DFT results

orthorhombic LaFe (space group Cmcm, #63); r2SCAN; density: 6.531 g/cm³; mean distance to the nearest neighbour: 2.697 Å; lattice constant a: 4.399 Å; lattice constant b: 12.08 Å; lattice constant c: 3.728 Å; mean distance from the Fe site to its 9 nearest neighbours: 2.999 Å
tetragonal CaH2 (space group P42/mnm, #136); HSE06; density: 1.477 g/cm³; mean distance to the nearest neighbour: 2.245 Å; lattice constant a: 5.093 Å; lattice constant c: 3.650 Å; shortest distance from Ca to another atom: 2.245 Å; vs observed: CaH2 (Pnma): density = 1.9 g/cm³ (298 K)
cubic Mn3Pt (space group Pm-3n, #223); PBEsol (remark: not the ground state); density: 12.73 g/cm³; mean distance to the nearest neighbour: 2.340 Å; lattice constant a: 4.545 Å; mean distance from the Mn site to its 14 nearest neighbours: 2.641 Å
CdPb3SSe3 (space group Imm2), Imm2 order with 50% unlike pairs; r2SCAN; density: 7.426 g/cm³; mean distance to the nearest neighbour: 2.853 Å; lattice constant a: 8.520 Å; lattice constant b: 12.09 Å; lattice constant c: 8.709 Å
monoclinic CdBr3 (space group C2, #5); PBEsol; density: 4.134 g/cm³; mean distance to the nearest neighbour: 2.580 Å; lattice constant a: 12.11 Å; lattice constant b: 6.276 Å; lattice constant c: 8.898 Å; β of the conventional cell: 123.2 °
orthorhombic VO2 (space group Pnma, #62); PBEsol; density: 2.951 g/cm³; mean distance to the nearest neighbour: 1.789 Å; lattice constant a: 5.873 Å; lattice constant b: 3.796 Å; lattice constant c: 8.374 Å; mean distance from the V site to its 5 nearest neighbours: 1.850 Å; vs observed: VO2 (P21/c): density = 4.65 g/cm³
trigonal Ti2MoS4Se2 (space group P3m1, #156); rev-vdW-DF2; density: 4.409 g/cm³; mean distance to the nearest neighbour: 2.471 Å; lattice constant a: 3.318 Å; lattice constant c: 18.88 Å; mean distance from the Ti site to its 6 nearest neighbours: 2.437 Å
tetragonal CeBiTe (space group P4/nmm, #129); PBEsol; density: 8.891 g/cm³; mean distance to the nearest neighbour: 3.178 Å; lattice constant a: 4.413 Å; lattice constant c: 9.142 Å; mean distance from the Ce site to its 9 nearest neighbours: 3.297 Å; vs observed: a = 4.459, c = 9.472 Å (single crystal, 298 K, single-crystal X-ray diffraction)
orthorhombic C8H6Br2N2 (space group Pca21, #29); r²SCAN+D3(BJ); density: 2.272 g/cm³; mean distance to the nearest neighbour: 1.260 Å; lattice constant a: 13.88 Å; lattice constant b: 5.812 Å; lattice constant c: 10.51 Å; mean distance from the Br site to its first shell of neighbours: 1.892 Å
tetragonal VIr4Ge3 (space group I4/mmm, #139); PBEsol; density: 15.26 g/cm³; mean distance to the nearest neighbour: 2.635 Å; lattice constant a: 4.012 Å; lattice constant c: 14.03 Å; mean distance from the Ir site to its 8 nearest neighbours: 2.665 Å
cubic Zn3MgO (space group Pm-3m, #221); r2SCAN; density: 5.141 g/cm³; mean distance to the nearest neighbour: 2.297 Å; lattice constant a: 4.243 Å; mean distance from the Zn site to its 2 nearest neighbours: 2.121 Å
cubic Pb2CoSbO6 (space group Fm-3m, #225); r2SCAN (remark: doubtful: the cells may be in different spin or electronic states, so their differences needn't come from the stated change); density: 9.130 g/cm³; mean distance to the nearest neighbour: 2.148 Å; lattice constant a: 7.952 Å
trigonal Ge5SnS5Se (space group P3m1, #156); PBEsol; density: 4.891 g/cm³; mean distance to the nearest neighbour: 2.612 Å; lattice constant a: 3.824 Å; lattice constant c: 19.34 Å; mean distance from the Ge site to its 6 nearest neighbours: 2.707 Å
LuCuO3 (space group Pbcm); r2SCAN; density: 8.170 g/cm³; mean distance to the nearest neighbour: 1.907 Å; lattice constant a: 3.674 Å; lattice constant b: 12.10 Å; lattice constant c: 5.243 Å; mean distance from the Lu site to its 8 nearest neighbours: 2.335 Å
cubic BaSrPbRuO6 (space group F-43m, #216); r2SCAN (remark: not the ground state); density: 7.146 g/cm³; mean distance to the nearest neighbour: 2.185 Å; lattice constant a: 8.363 Å; mean distance from the Pb site to its 6 nearest neighbours: 2.223 Å
orthorhombic InAl3As4 (space group Cmmm, #65); PBEsol; density: 5.327 g/cm³; mean distance to the nearest neighbour: 2.637 Å